Calculated properties

trigonal ordered W₀.₅Mo₀.₅SSe [No. 156] / DFT-LDA / computed widest gap near the Fermi level: 0.777 eV / computed gap between filled and empty levels: 0.777 eV; vs measured: W0.5Mo0.5SSe (alloy, P63/mmc): optical gap 1.74 eV (nanostructure, UV-Vis absorbance)
trigonal Sr₂TeBr₂(11-20) slab [No. 164], film 7.1 angstroms in thickness / GGA-PBEsol / surface energy: 0.5 J/m²
tetragonal Ru₄Cu₃Al₇ [No. 123], Ga_{Al} (site 3 of 4), Ga doping level: 7.14% / r2SCAN meta-GGA / density of states within about 0.4 eV of the Fermi level: 0.300 states/eV per atom
rhombohedral Hf₂Ta₂V₃C₇ [No. 166] / GGA-PBEsol / density of states within about 0.4 eV of the Fermi level: 0.415 states/eV per atom / shear modulus (Hill average): 207.3 GPa / Young's modulus (Hill average): 505.8 GPa / elastic constant C11: 567.1 GPa / elastic constant C12: 154.3 GPa / elastic constant C13: 183.0 GPa
monoclinic Zr₅S₂(001) slab [No. 15], film 12.7 angstroms in thickness / r²SCAN+SOC / density of states within about 0.2 eV of the Fermi level: 0.765 states/eV per atom
BiVO4 [C2], (100) surface, 12.6 Å film / AM05 / ionization energy: 7.3 eV
tetragonal ordered Ta₀.₅Nb₀.₅W₃ [No. 123], Vac_{W}× (site 1 of 3), 32-atom supercell, elemental reference states / r²SCAN+SOC / formation energy: 5.6 eV
tetragonal Mg₁₄InBi [No. 123], Bi_{Mg}× (site 3 of 5), 32-atom supercell, elemental reference states / r2SCAN meta-GGA / formation energy: 0.4 eV